cubic FeSc3O [Pm-3m], (111)-plane biaxial strain: -0.5% by PBEsol → density of states within about 0.2 eV of the Fermi level 1.113 states/eV per atom, spin polarisation near the Fermi level 19.64 %, largest spin moment on one atom 2.160 μB, energy relative to the unstrained cell 0.494 meV/atom, mean in-plane stress, positive in tension -1.080 GPa
hexagonal SnBaTeO6 [P-6c2], cell parameters taken from BaGeTeO6 by r2SCAN → calculated band gap 4.20 eV
rhombohedral ordered Mg0.2Zn0.8S0.8Se0.2 [R3m], (0001)-plane biaxial strain: +1% by SOGGA → energy relative to the unstrained cell 1.544 meV/atom, mean in-plane stress, positive in tension 1.339 GPa
hexagonal SiC [P-6m2], uniaxially strained by -3% along [0001] by GW (G0W0 from r2SCAN) → calculated band gap 2.45 eV [expt.: unstrained SiC (4H, P63mc): band gap = 3.26 eV (indirect)]
hexagonal In2O3 [P63/mmc], under 6 GPa by TPSS → volume 13.3 Å³ per atom [expt.: In2O3 (R-3c) at ambient pressure: volume = 12.61 Å³/atom (diffraction)]
orthorhombic Au2RaCl6 [Immm] by PBEsol → volume 27.5 Å³ per atom
fct PtFe, uniaxially strained by +3% along [100] by optB88-vdW → net magnetic moment 1.65 μB per atom [expt.: unstrained PtFe (P4/mmm): net moment = 1.7 μB/atom]
YAu2Si2 [I4/mmm], +2.25% shear strain between [110] and [001] by r2SCAN (remark: without LO-TO splitting) → highest zone-center phonon frequency 484 cm⁻¹